According to optB88-vdW, Al3Ga3Mn4Ru2 (#139) has a DOS within ~0.4 eV of EF of 0.787 states/eV per atom, a spin polarisation of the electronic states near the Fermi level of -47.00 % and a highest spin magnetic moment among all atomic sites of 2.482 μ_B.
At the GGA-PBEsol level, PoGa2Te4 (I4/m) shows a bulk modulus K of 22 GPa.
According to DFT-LDA, B8CrFe (#10) (remark: doubtful: it includes the strain energy of another functional's geometry) has an E_form of -0.29 eV/atom.
According to r2SCAN+rVV10, S5SeSn6 (#12) (fixed Pb6S5Se cell) has a calculated energy band gap of 0.00 eV.
According to r²SCAN, CuIr2Y2 (#71) (-1.5% strain applied along the [010] axis) has a largest Y–ligand distance in the first coordination shell of 3.581 angstrom and an average transverse strain of 0.575 %.
At the MACE-MPA-0 (machine-learned potential) level, AlHg3La3Mg2Y3 (#44) shows a mean atomic volume of 28.1 Å³ per atom.
At the SevenNet-0 (machine-learned potential) level, KGaC2O6 (R-3) shows a bulk modulus K of 50 GPa.
At the GGA-PBEsol level, AgHTe (#11) shows an E_form of 0.09 eV/atom.
According to GGA-PBEsol, BaNa2O2 (#164) (remark: doubtful) has a harmonic average of the effective mass of holes over crystal directions of 2.099 m0.
According to GGA-PBEsol, half-Heusler BiHfIr (#216) has a bulk modulus K of 153 GPa.
According to GGA-PBEsol, InMg2SnSr (#107) has a bulk modulus K of 41 GPa.
According to GGA-PBEsol, Hf2TiMnAl3 (P6mm) has a net magnetic moment μ of 0.16 μB/atom.
According to r2SCAN0, InK2S4Sc (#164) has a mean atomic volume of 23.3 Å³ per atom.
According to HSE, S3V2 (#167) (at p = 6 GPa) has a calculated energy band gap of 0.00 eV.
At the HSE level, chalcopyrite MgP2Sn shows a calculated energy band gap of 2.13 eV.
At the r²SCAN level, ZnCdAlGa3O8 (P-1) shows a me* of 0.26 m0.
At the GGA-PBEsol level, Al3CoTa2 (#166) (at p = 2.5 GPa) shows a mean atomic volume of 14.2 Å³ per atom.
According to PET-OMat-S (machine-learned potential), Cd2HgSe4Zn (#8) (-1.6% equibiaxial strain in (001)) has a ΔE vs. the undeformed cell of 2.788 meV atom⁻¹ and an average in-plane normal stress (+ tensile, − compressive) of -0.985 GPa.
At the WC level, GeSi2 (P-3m1) shows a mean atomic volume of 21.0 Å³ per atom.
At the HSE level, CrNaS4Ti (#8) (at p = 2.5 GPa) shows a cell parameter a of 13.48 angstrom, a unit cell dimension b of 3.455 angstrom, a unit cell dimension c of 5.864 angstrom, a density ρ of 3.076 g cm⁻³, a mean nearest-neighbor separation of 2.426 angstrom and a d_min(Cr–first shell) of 2.387 angstrom.
At the r²SCAN level, AgLaOSe (#129) (+1% strain applied along the [001] axis) shows a ΔE vs. the undeformed cell of 0.393 meV atom⁻¹ and an axial stress under uniaxial loading (tensile positive) of 0.628 GPa.
According to r²SCAN, Ge2PbSi5 (#8) (remark: without LO-TO splitting) has an ω_max(Γ) of 497 1/cm.
According to HSE, Pb2Se3 (#166) has a calculated energy band gap of 0.00 eV.
According to DFT-LDA, HfIr3 (#221) has a mean atomic volume of 14.8 Å³ per atom. When it is measured, the volume is 15.13 Å³/atom (diffraction).
According to GAM, CdHgZn2Se4 (I-4) has a me* of 0.04 m0.
At the PBE0 level, Ga2NiS4 (#12) (-1.5% strain applied along the [010] axis) shows a net magnetic moment μ of 0.00 μB/atom.
According to PET-OMat-S (machine-learned potential), As2Au2Ba (#11) has a lowest zone-center optical phonon frequency (negative if imaginary) of 27.18 1/cm.
According to GGA-PBEsol, MgPb4SSe4 (#71) (remark: doubtful) has a mean electronic dielectric constant ε∞ of 17.25 and a directionally averaged long-wavelength refractive index of 4.153.
At the GGA-PBEsol level, LiTiRuSb (F-43m) shows an E_form of -0.58 eV/atom.
At the DFT-LDA level, AsB4GaP3Sb (#1) (remark: doubtful: it includes the strain energy of another functional's geometry) shows an E_form of -0.12 eV/atom.
At the SCAN0 level, LiS2Y (#123) shows a calculated direct band gap of 2.294 eV.
According to DFT-LDA, Mg2SSe (#166) has a calculated energy band gap of 1.87 eV.